Simulation summary

At the PBE+D3(BJ) level, monoclinic Bi2Sb2S3Te3 in C2/m, monoclinic (remark: doubtful: the gap is so narrow that the bands may be crossed or inverted) shows a calculated energy band gap of 0.13 eV.
At the PET-MAD-S 1.6 (machine-learned potential) level, a neutral tantalum vacancy (V_Ta) (12-fold site) in tetragonal Ta3B2 in P4/mbm, tetragonal (30-atom cell, B-rich) shows a formation energy of 1.43 eV.
At the DFT-PBE level, AgAl3 in C2/m shows a density of states within about 0.2 eV of the Fermi energy of 0.350 states/eV per atom.
According to DFT-PBEsol, the (001) surface of AgAsO2 in C2 (12.6 Å film) has a VBM depth below vacuum of 5.18 eV.
According to DFT-PBEsol, the (100) surface plane of orthorhombic PtRu2GaAl2 in Cmmm, orthorhombic (4.2 Å film) (remark: doubtful: it includes the strain energy of another functional's geometry) has a surface energy of 2.33 J/m2.
At the DFT-PBE level, the (11-20) surface plane of rhombohedral Cd5S3SeTe in R3m, rhombohedral (6.4 Å film) shows a VBM depth below vacuum of 5.60 eV.
At the DFT-PBEsol level, a neutral magnesium-on-zinc antisite (Mg_Zn) in tetragonal MgZnO2 in P-4m2, tetragonal (64-atom cell, from the pure elements) (remark: doubtful: it includes the strain energy of another functional's geometry) shows a formation energy of -2.36 eV.
According to PET-OMat-S (machine-learned potential), La2Ni4Si3Ge in Amm2 has an E_form of -0.76 eV/atom.
According to r2SCAN+D3(BJ), monoclinic Hg3Bi2S2Cl8 in C2/m, monoclinic has a mean separation ⟨d⟩ between bismuth and its 7 closest neighbors of 2.815 Å.
At the DFT (LDA) level, a neutral germanium-on-silicon antisite (Ge_Si) in tetragonal GeSi2C2Sn in I-4m2, tetragonal (30-atom cell) shows a density of states within about 0.4 eV of the Fermi energy of 0.125 states/eV per atom.
According to DFT-PBEsol, the (110) surface plane of cubic Cr3Si (trichromium silicide) in Fm-3m, cubic (4.0 Å film) (remark: doubtful) has an average nearest-neighbor distance of 2.337 Å, a film thickness measured between the outermost atomic centers of 2.264 Å and a minimum distance between any two atoms of 2.301 Å.
According to PET-OMat-S (machine-learned potential), tetragonal MgZnTe2 in P-4m2, tetragonal has a ΔE_mix vs. F-43m MgTe and F-43m ZnTe of 14.36 meV atom⁻¹.
According to PBE+rVV10L, the (010) surface plane of α-gallium (7.7 Å film) (remark: doubtful: it includes the strain energy of another functional's geometry) has a surface energy of 0.91 J/m2. As measured, Ga (Cmce) has a mean surface energy of 0.77 J/m² (293 K).
At the CHGNet 0.3.0 (machine-learned potential) level, the (100) surface plane of triclinic BaFe2P2O8 in P-1, triclinic (4.0 Å film) (remark: doubtful) shows a surface energy of 0.34 J/m2.
At the PBE+rVV10L level, a 2D sheet of 1T-Nb2CS2 (3 layers) shows a density of states within about 0.2 eV of the Fermi energy of 0.279 states/eV per atom.
According to DFT-PBEsol, a neutral oxygen interstitial (O_i) in trigonal In2AlSb2As in P3m1, trigonal (24-atom cell) has a largest displacement magnitude among host-lattice atoms of 0.472 Å.
According to DFT-PBE, a neutral lithium interstitial (Li_i) in rhombohedral SnSi4C5 in R3m, rhombohedral (30-atom cell) (remark: doubtful: the moment doesn't fit the electron count, so bands are partly filled on this k-mesh) has a total spin magnetic moment of the cell of 0.628 Bohr magnetons and a maximum site-projected spin moment of 0.013 Bohr magnetons.
According to PBE+D3, the (111) surface plane of cuprite (cuprous oxide) (9.8 Å film) has a VBM depth below vacuum of 4.76 eV. Measurements on it find an ionisation energy of 5.78 eV ((111) face, 90 K, 6 eV laser photoemission).
At the HSE06@PBE level, Ge4SSeTe2 in Pm shows a calculated energy band gap of 0.33 eV.
According to DFT (r2SCAN), hexagonal Sc3Al in P6_3/mmc, hexagonal has a mean atomic volume of 21.7 Å^3/atom.
According to rev-vdW-DF2, a neutral selenium vacancy (V_Se) in trigonal GeSe2 (germanium diselenide) in P-3m1, trigonal (27-atom cell, Se-rich) has a formation energy of 0.31 eV.
At the LAK level, cubic Sn3SiC4 in P-43m, cubic shows a mean atomic volume of 14.8 Å^3/atom.
According to DFT (LDA), a (11-20) film of TaN (about 10 Å thick) has an E_vac − EF of 4.66 eV.
According to HSEsol, rhombohedral Pb2SSe in R-3m, rhombohedral has a calculated width of the largest electronic gap close to EF of 0.853 eV and a calculated gap between the highest occupied and lowest unoccupied levels of 0.853 eV. In the lab, PbS0.5Se0.5 (alloy, Fm-3m) shows a band gap of 0.33 eV (300 K).